First-principles data

Calculations on K2NiO2 in I4/mmm (-2.4% biaxial strain in the (001) plane) with TASK yield a maximum site-projected spin moment of 1.431 Bohr magnetons.
Calculations on a sheet of MnFeSSe (+1.2% uniaxial strain in its plane, at right angles to a shortest lattice vector) with HSEsol (remark: doubtful) yield a maximum site-projected spin moment of 3.883 Bohr magnetons.
With SCAN, we obtain for Pb$_{2}$TiTaO$_{6}$ in P4/mmm, tetragonal (-0.8% uniaxial strain along [110]) (remark: doubtful) a maximum site-projected spin moment of 0.535 Bohr magnetons.
Calculations on Na$_{2}$FeO$_{3}$ in Cmc2$_{1}$, orthorhombic with PBEsol yield a maximum site-projected spin moment of 2.605 Bohr magnetons.
Calculations on LiMnF$_{3}$ in Pm-3m, cubic with WC yield a maximum site-projected spin moment of 4.250 Bohr magnetons.
With PBE+U, we obtain for MgMnC$_{2}$O$_{6}$ in R-3, rhombohedral a maximum site-projected spin moment of 4.660 Bohr magnetons.
Calculations on CaFe$_{2}$Mn$_{2}$O$_{8}$ in C2/m, monoclinic with PBE+U yield a maximum site-projected spin moment of 4.270 Bohr magnetons.
Experimentally, Gd2O2S (P-3m1) has an ordered moment of 6.78 μB (powder, for Gd, 1.8 K, magnetisation plateau above 12 T). With LAK, we obtain for Gadox (gadolinium oxysulphide) a maximum site-projected spin moment of 6.703 Bohr magnetons.